Simulation summary

GLLB-SC predicts that Cd4P6ICl in C2 has a hole effective mass mh* harmonically averaged over directions of 0.576 m_e.
DFT (PBEsol) predicts that Ni2GaAs in Pmc21 has an electronic DOS in a window of about ±0.2 eV centered on the Fermi energy of 0.380 states/eV per atom.
DFT (PBEsol) gives a neutral Zn vacancy (site 1 of 4) in MgZn4O5 in Cm (30-atom cell, from the pure elements) a ΔEf of 5.7 eV.
MACE-MPA-0+D3(BJ) (machine-learned potential) gives titanium dioxide (TiO2) in P6222, No. 180 an atomic volume of 20 Å3/atom. In the lab, TiO2 (P42/mnm) shows a volume of 10.39 Å³/atom (diffraction).
DFT (PBEsol) gives a two-dimensional structure of Mo3WTe8 a formation enthalpy of -0.2 eV/atom.
PET-OMat-S (machine-learned potential) gives RuIrCo3 in Cm, No. 8 a formation enthalpy of 0.1 eV/atom.
PW91 predicts that the Pb5SSe4 (110) surface in I4/mmm, No. 139 (film thickness 12.1 Å) has an E_vac − E_VBM of 4.4 eV.
DFT (PBEsol) predicts that the In2NP (11-20) surface in P3m1, No. 156 (film thickness 7.6 Å) has an E_vac − E_VBM of 5.3 eV.